AlB2-type ZrB2 by rev-vdW-DF2 → C33 436 GPa, C44 255 GPa, C66 252 GPa; vs measured: C33 436 GPa (single crystal, 300 K, rectangular parallelepiped resonance), C44 247.5 GPa (single crystal, 300 K), C66 255.4 GPa (single crystal, 300 K, rectangular parallelepiped resonance)
L12 ZrRh3 (Pm-3m) by revPBE+D3 → C33 360 GPa, C44 170 GPa, C66 170 GPa
Ti3AlC2 MAX phase by LDA → C33 321 GPa, C44 130 GPa, C66 152 GPa
C15 CaAl2 (No. 227) by r²SCAN+D3 → C33 129 GPa, C44 47.2 GPa, C66 47.2 GPa
gray As by r²SCAN+D3 → C33 28.9 GPa, C44 41.1 GPa, C66 46.8 GPa; vs measured: C33 59.1 GPa (α-As), C44 22.5 GPa (trigonal, single crystal, 298 K), C66 50 GPa (single crystal, ultrasonic pulse echo)
spinel Co3O4 by rVV10 → C33 293 GPa, C44 90.7 GPa, C66 90.7 GPa
chalcopyrite CuGaS2 by B3LYP → C33 103 GPa, C44 51.3 GPa, C66 50.0 GPa
half-Heusler ZrCoSb by BEEF-vdW → C33 259 GPa, C44 66.1 GPa, C66 66.1 GPa
strontianite (SrCO3) (No. 62) by revTPSS → C33 103 GPa, C44 36.9 GPa, C66 26.0 GPa
bromellite (BeO) by BEEF-vdW → C33 477 GPa, C44 141 GPa, C66 160 GPa; vs measured: C33 491.6 GPa (wurtzite, 298 K, ultrasonic), C44 148 GPa (bromellite), C66 167 GPa (from X-ray data)
half-Heusler GdPdBi by vdW-DF-cx → C33 138 GPa, C44 38.5 GPa, C66 38.5 GPa
LaNiO2 (P4/mmm) by revPBE → C33 229 GPa, C44 34.5 GPa, C66 75.2 GPa
monazite LaPO4 by revTPSS → C33 174 GPa, C44 44.3 GPa, C66 45.7 GPa
Rh by RPBE → C33 385 GPa, C44 173 GPa, C66 173 GPa; vs measured: C44 184 GPa (single crystal)
alpha-BeH2 (No. 72) by PBE0 → C33 93.5 GPa, C44 32.8 GPa, C66 24.2 GPa
calcium nitride (Ca2N) (No. 166) by vdW-DF3-opt2 → C33 58.5 GPa, C44 4.1 GPa, C66 38.2 GPa